DFT results

PBEsol predicts that Ba2HfSe4 [P2_1/m] (applied [100]–[010] shear of +3.38%) has a calculated minimum direct band gap of 1.928 eV.

rev-vdW-DF2 predicts that Nb4MnCrB4 [P4/m] has an electronic DOS in a window of about ±0.2 eV centered on the Fermi energy of 0.448 states/eV per atom.

HSE06 gives CsCl-type USb a mean atomic volume of 26.5 Å³/atom. In experiments on USb (Fm-3m), the volume is 29.85 Å³/atom (diffraction).

PBEsol+SOC predicts that VSn2Se6 [C2/m] has an electronic DOS in a window of about ±0.2 eV centered on the Fermi energy of 0.550 states/eV per atom, a max. atomic spin moment ms of 1.240 μ_B and a maximum absolute local orbital moment of 0.040 μ_B.

r2SCAN predicts that La2PdCuO6 [R-3] (+1% (0001) biaxial strain) has a (0001) out-of-plane strain of -1.003 %.

r2SCAN gives Rh2NiAl4 [R-3m] (-3% (0001) biaxial strain) an electronic DOS in a window of about ±0.2 eV centered on the Fermi energy of 0.243 states/eV per atom, an E(ε) − E(0) of 25.78 meV per atom and a ⟨σ∥⟩ (tension positive) of -9.980 GPa.

r2SCAN predicts that Pb4GeSi7 [P3m1] (at 4 GPa) (remark: doubtful: the cell's symmetry or starting geometry may have kept it from a lower structure) has a ΔV/V of -7.423 %.

r²SCAN+rVV10 predicts that a sheet of ZrSnS2Se2 (-1% biaxial strain in its plane) (remark: doubtful: the gap is so narrow that the bands may be crossed or inverted) has a calculated minimum direct band gap of 0.797 eV.